Formula & Symmetry & System & Theory & Remark & Cell volume per atom [Å³/atom] & measured \\
\hline
MgCd$_{5}$Se$_{6}$ & R3 & - & DFT-r2SCAN & - & 28.4 & - \\
ZrTiIr$_{4}$Cu$_{2}$ & P4/mmm & -2% (100) biaxial strain & MACE-MPA-0 (machine-learned potential) & - & 14.4 & - \\
YCr2AlO6 & R3 & R3 order with 50% unlike pairs & DFT-r2SCAN & not the ground state & 10.3 & - \\
AgCu$_{5}$P & P4/mmm & - & MACE-MPA-0 (machine-learned potential) & - & 13.7 & - \\
C$_{10}$H$_{6}$N$_{2}$O$_{4}$ & P$\bar{1}$ & - & PET-OMat-S+D3(BJ) (machine-learned potential) & - & 9.8 & volume = 10.78 Å³/atom (diffraction) \\
Cd$_{2}$Zn$_{3}$Se$_{3}$Te$_{2}$ & R3m & at 0.5 GPa & SOGGA & - & 26.3 & - \\
Zn$_{3}$CdHgSeTe$_{4}$ & Pm & - & DFT-PBEsol & - & 29.3 & - \\
H$_{4}$NiNBr$_{3}$ & P6$_{3}$ & - & DFT-r2SCAN & - & 16.3 & - \\
rhombohedral potassium niobate & R3m & -3% (11$\bar{2}$0) biaxial strain & WC & - & 12.3 & unstrained KNbO3 (P4mm): volume = 12.98 Å³/atom (diffraction) \\
HfGeSi$_{2}$O$_{8}$ & I$\bar{4}$m2 & - & vdW-DF2 & - & 11.0 & - \\
Ac$_{2}$SeTeBr$_{2}$ & P$\bar{3}$m1 & - & DFT-r2SCAN & - & 32.0 & - \\
CrAg$_{3}$ & Pm$\bar{3}$m & - & TM & - & 16.6 & - \\
cubic germanium telluride & Fm$\bar{3}$m & - & WC & - & 25.9 & volume = 27.16 Å³/atom (diffraction) \\
ordered Cd$_{0.75}$Hg$_{0.25}$Te & Fmm2 & - & DFT-r2SCAN & - & 35.3 & - \\
Cu$_{4}$Ga$_{3}$Sn$_{3}$ & P3m1 & - & DFT-PBEsol & - & 17.7 & - \\
Pd$_{2}$S & P6$_{3}$/mmc & - & DFT-PBEsol & - & 15.4 & - \\